| Crystal | Space group | Case | Theory | Remark | Result | experimental value |
|---|---|---|---|---|---|---|
| α-germanium monotelluride | - | under biaxial strain of -2.4% in the (10-10) plane | DFT (PBEsol) | - | lowest optical phonon at the zone centre (negative if imaginary) 86.72 cm⁻¹ | - |
| half-Heusler TiNiSi | - | under biaxial strain of -3.6% in the (110) plane | DFT (PBE) | - | lowest optical phonon at the zone centre (negative if imaginary) 297.8 cm⁻¹ | - |
| Bi2OSCl2 | P-4m2, No. 115 | - | r2SCAN+D4 | - | lowest optical phonon at the zone centre (negative if imaginary) -94.94 cm⁻¹ | - |
| AlN | Fm-3m | -1% uniaxial strain along [111] | MEAM (force field) | - | lowest optical phonon at the zone centre (negative if imaginary) 456.8 cm⁻¹ | - |
| Al5P2As2Sb | I-4m2, No. 119 | - | PET-OMAD-S (machine-learned potential) | - | lowest optical phonon at the zone centre (negative if imaginary) 59.97 cm⁻¹ | - |
| ordered Al0.75In0.25P | P-43m, No. 215 | - | DFT (PBE) | - | lowest optical phonon at the zone centre (negative if imaginary) 97.39 cm⁻¹; mean electronic relative permittivity 8.771; long-wavelength refractive index (mean over directions) 2.962; birefringence (extraordinary less ordinary index) 0.000 | - |
| MgZn3S4 | P3m1 | +1.5% biaxial strain in the (0001) plane | r2SCAN+D3(BJ) | - | lowest optical phonon at the zone centre (negative if imaginary) 54.14 cm⁻¹ | - |
| Li6PBi | P-6m2, No. 187 | under biaxial strain of -1.5% in the (0001) plane | DFT (PBE) | - | lowest optical phonon at the zone centre (negative if imaginary) 81.05 cm⁻¹ | - |
| Cu2ZnZrS4 | I-4, No. 82 | - | DFT (PBE) | - | lowest optical phonon at the zone centre (negative if imaginary) 68.57 cm⁻¹ | - |
| cubic strontium fluoride | - | - | DFT (PBEsol) | - | lowest optical phonon at the zone centre (negative if imaginary) 213.6 cm⁻¹; mean electronic relative permittivity 2.280; long-wavelength refractive index (mean over directions) 1.510; birefringence (extraordinary less ordinary index) 0.000 | electronic permittivity = 2.07 (on a single crystal), refractive index = 1.442 (at 589 nm, 298 K) |
| Hf2Ta3N5 | R-3m, No. 166 | - | PET-OMat-S (machine-learned potential) | - | lowest optical phonon at the zone centre (negative if imaginary) 73.43 cm⁻¹ | - |
| WPBr | - | two-dimensional structure | PET-OMat-S (machine-learned potential) | - | lowest optical phonon at the zone centre (negative if imaginary) 136.0 cm⁻¹ | - |
| ordered Hf0.75Zr0.25O2 | P-43m, No. 215 | - | MACE-MPA-0+D3(BJ) (machine-learned potential) | - | lowest optical phonon at the zone centre (negative if imaginary) -128.7 cm⁻¹ | - |
| Cs4ZrGeCl12 | R-3m | - | PET-OMat-S (machine-learned potential) | - | lowest optical phonon at the zone centre (negative if imaginary) 22.45 cm⁻¹ | - |
| InAlO3 | R32 | - | DFT (PBE) | - | lowest optical phonon at the zone centre (negative if imaginary) 142.8 cm⁻¹; mean electronic relative permittivity 4.165; long-wavelength refractive index (mean over directions) 2.041; birefringence (extraordinary less ordinary index) -0.077 | - |
| ZrWS3Se | P3m1, No. 156 | - | GFN1-xTB (tight binding) | doubtful: it relaxed to a cell whose proportions differ from the given one's by over 8% | lowest optical phonon at the zone centre (negative if imaginary) 22.92 cm⁻¹ | - |